[PBE0@PBE] Ge2CO6 (C2): theoretical smallest direct gap = 6.614 eV
[GLLB-SC] YGaAl4N6 (Cm), +4.5% biaxial strain in the (100) plane, other dimensions held: theoretical smallest direct gap = 3.936 eV
[PBE0] InCu7O4 (P2/m), +1.5% biaxial strain in the (100) plane: theoretical smallest direct gap = 2.320 eV
[PBE0] ScInAlN3 (Cm), -3.6% biaxial strain in the (001) plane: theoretical smallest direct gap = 3.936 eV
[PBEsol0] willemite-II Si3N4 (I-43d), at 4 GPa: theoretical smallest direct gap = 6.421 eV [experiment: Si3N4 (cubic spinel, Fd-3m) at ambient pressure: band gap = 4.8 eV (powder, soft X-ray absorption and emission spectroscopy)]
[GW (G0W0@PBEsol)] MgZnO2 (R-3m), +4.5% uniaxial strain along [0001]: theoretical smallest direct gap = 4.160 eV [experiment: MgZnO2 (alloy, P63mc): band gap = 4.5 eV (film)]
[hybrid DFT (HSE06)] ordered Ge0.25Si0.75 (P-4m2): theoretical smallest direct gap = 1.248 eV
[HSE06@PBE] ordered In0.5Ga1.5O3 (R3), +1% biaxial strain in the (0001) plane: theoretical smallest direct gap = 4.054 eV [experiment: In0.5Ga1.5O3 (alloy, monoclinic beta-Ga2O3 type (dominant), C2/m): band gap = 4.55 eV (film)]
[r²SCANh] InSc2BN4 (Cm), +0.75% biaxial strain in the (010) plane: theoretical smallest direct gap = 1.771 eV
[HSE06@PBE] MgZnSn2O6 (Pm), +1.5% uniaxial strain along [010]: theoretical smallest direct gap = 2.106 eV
[GFN1-xTB (tight binding)] rutile TiO2 (P42/mnm), +0.75% biaxial strain in the (001) plane: theoretical smallest direct gap = 1.510 eV [experiment: unstrained TiO2 (rutile, P42/mnm): smallest direct gap = 3.2 eV]
[GW (G0W0@LDA)] 2H-AlP: theoretical smallest direct gap = 3.145 eV [experiment: AlP (F-43m): smallest direct gap = 3.56 eV (300 K)]